{"compound": "Ta2PdS6", "space_group": "C2/m", "system": "+3% (100) biaxial strain", "method": "r2SCAN+D3(BJ)", "mean atomic volume [Å3/atom]": 20.2, "lab value": "unstrained Ta2PdS6 (C2/m): volume 19.25 Å³/atom (diffraction)"}
{"compound": "Ba4Co4SiGe3", "space_group": "I4mm", "system": "+0.5% biaxial strain in the (001) plane", "method": "r²SCAN", "strain component in the direction normal to (001) [%]": -0.417}
{"compound": "InGaNSb", "space_group": "P3m1", "method": "r²SCAN", "mean atomic volume [Å3/atom]": 20.8}
{"compound": "C12H10CuN12", "space_group": "P-1", "system": "+1.5% biaxial strain in the (001) plane, other dimensions held", "method": "PBE0-1/3", "calculated energy band gap [eV]": 5.71}